Simulation summary

Q: What does rev-vdW-DF2 give for ordered Ge₀.₅Sn₀.₅BrI in R3m (+2.4% uniaxial strain along [1-100], other dimensions held)?
A: The mean nearest-neighbour (NN) spacing is 2.992 Å, the d_min(I–first shell) is 3.013 Å and the first-shell I bond distance (max.) is 3.180 Å.

Q: What does PET-OMAD-S (machine-learned potential) give for defect chalcopyrite In₂ZnSe₄ (-2% biaxial strain in the (001) plane)?
A: The lowest ω_opt(Γ) (< 0 if imaginary) is 63.63 cm^-1.

Task: estimate the PBEsol result for IrZn in P63/mmc (on the lattice of IrSn) (remark: doubtful).
Answer: electronic DOS in a window of about ±0.2 eV centered on the Fermi energy 1.400 states/eV per atom and ⟨vF⟩ 3.051 10⁵ m/s

Task: estimate the PBE result for Ga₂InTl₃C₃ in P-62m (remark: doubtful: it includes the strain energy of another functional's geometry).
Answer: heat of formation 0.77 eV per atom

Q: What does PBEsol give for Ni₅PtFeMn in P4/mmm (-1% biaxial strain in the (100) plane)?
A: The electronic DOS in a window of about ±0.2 eV centered on the Fermi energy is 0.805 states/eV per atom, the spin polarization near EF is -30.95 %, the highest spin magnetic moment among all atomic sites is 3.251 μ_B, the strain-induced change in total energy is 2.167 meV per atom and the average in-plane stress (tensile positive) is -3.027 GPa.

When unstrained PtRb2I6 (Fm-3m) is measured, the volume is 39.20 Å³/atom (diffraction).
Task: estimate the r2SCAN result for PtRb₂I₆ in Fm-3m (-1.5% biaxial strain in the (001) plane).
Answer: V/N 40.3 A^3/atom

Q: What does PBE+D3 give for ordered Cd₀.₅Zn₀.₅S₀.₅Se₀.₅ in Pmm2 (+2.25% biaxial strain in the (100) plane)?
A: The lowest ω_opt(Γ) (< 0 if imaginary) is 60.33 cm^-1.

Q: What does MS2 give for VNbTiN₃ in P-6m2 (P-6m2 order with 0% unlike pairs)?
A: The electronic DOS in a window of about ±0.4 eV centered on the Fermi energy is 0.436 states/eV per atom.